| Compound | Symmetry | Case | Functional | Remark | Result | measured |
|---|---|---|---|---|---|---|
| 3R-molybdenum diselenide | - | nanosheet, 1-layer-thick film | r2SCAN+rVV10 | - | calculated band gap 1.66 eV | MoSe2 (3-layer polytype, R3m): optical gap 1.4 eV (nanostructure, 2 layers, 4 K, photoluminescence) |
| gallium antimonide | - | (11-20) slab, thickness ≈ 8 Å | DFT-HSE06 | - | calculated band gap 1.45 eV | - |
| Bi2OS2 | - | nanosheet | SCAN | doubtful: it includes the strain energy of another functional's geometry | energy of formation -0.52 eV/atom | - |
| In2O6W | P4_2/mnm | (001) surface, 4.8 Å thick | DFT-PBE | - | electron affinity 4.25 eV | - |
| Al2CS | R3m | (11-20) surface, 10.4 Å thick | DFT-r2SCAN | - | calculated band gap 1.23 eV | - |
| KBi2 | Fd-3m | neutral Bi vacancy, 24-atom cell | DFT (LDA) | doubtful: the k-mesh, or the interpolation on it, may be too coarse | density of states within about 0.4 eV of the Fermi level 0.301 states/eV per atom | - |
| Cr2FeNRu | P4/mmm | - | DFT-PBEsol | doubtful | calculated band gap 0.00 eV | - |
| CoMoSi | F-43m | (110) surface, 7.8 Å thick | DFT-PBEsol | - | electron affinity 4.80 eV | - |
| C5Ta4Zr | R-3m | W on the Ta site (site 2 of 2), 25% W-doped | vdW-DF-C09 | - | density of states within about 0.4 eV of the Fermi level 0.336 states/eV per atom | - |
| NiRuSi2 | - | (110) slab, about 8 Å thick, with iridium in place of the outermost ruthenium | DFT-PBEsol | - | mean distance to the nearest neighbour 2.437 Å; height between the outermost atoms 6.460 Å; distance from a replaced site to the nearest atom of the rest of the film 2.433 Å | - |
| L12 FeNi3 | Pm-3m | (111) surface, 4.1 Å thick | DFT-PBEsol | doubtful: it includes the strain energy of another functional's geometry | surface energy 2.37 J/m2 | - |
| Co3RuSi8 | Pm-3m | - | GFN1-xTB (tight binding) | - | Poisson's ratio (Hill average) 0.436; longitudinal speed of sound in a polycrystal 6.189 km/s; transverse speed of sound in a polycrystal 2.091 km/s; elastic Debye temperature 290.9 K | - |
| AlGaSb2 | P-4m2 | - | PET-OMAD-S (machine-learned potential) | - | volume 28.8 Å³/atom | - |
| CsCl-type cobalt monosilicide | - | (110) surface, 9.7 Å thick | DFT-PBEsol | - | mean distance to the nearest neighbour 2.332 Å; distance between the film's outermost nuclei 8.004 Å; shortest distance between two atoms 2.274 Å | - |
| HfO4W | Pmmm | (100) surface, 7.6 Å thick | optB86b-vdW | - | work function 3.75 eV | - |
| Co2HfSi2 | I4/mmm | (100) surface, 7.4 Å thick | DFT-PBE | doubtful: it includes the strain energy of another functional's geometry | surface energy 2.55 J/m2 | - |
| Al3InO6 | R3 | Pb on the In site, substituted fraction x = 1/4 | DFT-PBEsol | - | net spin moment of the cell 0.926 μB; largest spin moment on one atom 0.239 μB | - |
| AlP | Cmc21 | - | GFN1-xTB (tight binding) | - | volume 21.5 Å³/atom | - |
| Ge3Hf3N8 | P-6 | Al on the Ge site, substituted fraction x = 1/6 | PET-OMat-S (machine-learned potential) | - | substitution energy -1.38 eV | - |
| N5TaTi2VZr | Imm2 | - | DFT-PBE | - | density 7.898 g/cm³; mean distance to the nearest neighbour 2.140 Å; lattice constant a 3.075 Å; lattice constant b 4.359 Å; lattice constant c 15.34 Å; mean distance from V to its 6 nearest neighbours 2.145 Å | - |
| MoS2 | - | sheet | DFT-PBEsol | - | lattice constant a 3.140 Å; mean distance to the nearest neighbour 2.391 Å; height between the outermost atoms 3.118 Å; mean distance from Mo to its 6 nearest neighbours 2.391 Å | - |
| WMoSi4 | P2 | - | DFT-r2SCAN | - | energy of formation -0.33 eV/atom | - |
| AsGa6P2Sb3 | P31m | - | MACE-MPA-0 (machine-learned potential) | - | energy of formation -0.23 eV/atom | - |
| SnGe3 | R3m | neutral Sn vacancy, 28-atom cell | TPSS | - | density of states within about 0.4 eV of the Fermi level 0.251 states/eV per atom | - |